TaNb2Ru9 (space group #123), neutral Ta-on-Nb antisite, 24 atoms per supercell, pure elements as reference; PET-OMat-S (machine-learned potential); formation energy: -0.29 eV
PtPdGeSi (space group Pmn21), (100) surface, 7.2 Å film; DFT-PBEsol; surface energy: 1.53 J/m²
Mg3Zn2O5 (space group R-3m), neutral Zn vacancy, 40-atom cell, from the pure elements; MACE-MPA-0 (machine-learned potential); formation energy: 3.07 eV
Ga2AlP3, (010) film, film thickness ~12 Å, {110}-oriented with respect to the parent cubic axes, Sb in place of the outermost P; DFT-r2SCAN; ionization potential: 4.62 eV
α-alumina(0001) surface, film thickness 4.4 Å; PBE0@PBE; ionization potential: 7.30 eV
bronze-phase titanium dioxide; DFT-PBE; volume: 12.2 Å³ per atom [lab value: TiO2 (P42/mnm): volume 10.38 Å³/atom (diffraction)]
GST124(0001) surface (space group #166), film thickness 12.9 Å; DFT-PBE (remark: doubtful); theoretical band gap: 0.33 eV
ordered In0.5Al0.5GaO3 (space group #8); PBE+D3(BJ) (remark: doubtful: it includes the strain energy of another functional's geometry); formation energy: -2.07 eV per atom
ordered Mg0.5Zn0.5Se, (11-20) film, approx. thickness 8 Å, O instead of the outermost Se; DFT-PBEsol; mean distance to the nearest neighbour: 2.171 Å; height between the outermost atoms: 6.168 Å; distance from a replaced site to the nearest atom of the rest of the film: 1.883 Å
beta-NaFeO2-type magnesium silicon nitride, neutral interstitial Mg, 32 atoms per supercell, pure elements as reference; DFT (LDA) (remark: doubtful: it includes the strain energy of another functional's geometry); formation energy: 7.08 eV
ScSbTe3, substitutional Pb impurity at the Sc site in a sheet, 1 out of 4; DFT-PBEsol; lattice constant a: 4.186 Å; lattice constant b: 7.308 Å; height between the outermost atoms: 7.324 Å; mean distance from the doped site to its 6 nearest neighbours: 3.161 Å; change in area per atom: 1.913 %
alpha-silicon nitride; PBEsol+D3(BJ) (remark: doubtful: it includes the strain energy of another functional's geometry); formation energy: -1.43 eV per atom [lab value: formation enthalpy -828.7 kJ/mol (powder, 298.15 K, fluorine combustion calorimetry)]
layered perovskite distrontium ruthenate (space group #139); DFT-PBE; density of states within about 0.4 eV of the Fermi level: 0.488 states/eV per atom
selenium (space group #5); MACE-MPA-0+D3(BJ) (machine-learned potential); volume: 28.7 Å³ per atom [lab value: Se (P21/c): volume 30.28 Å³/atom (diffraction)]
ordered Mg0.5Zn0.5O(010) surface (space group #12), film thickness 4.5 Å; PW91; electron affinity: 3.85 eV
niobium diantimonide (space group #12); DFT-PBEsol (remark: doubtful); density of states within about 0.2 eV of the Fermi level: 0.160 states/eV per atom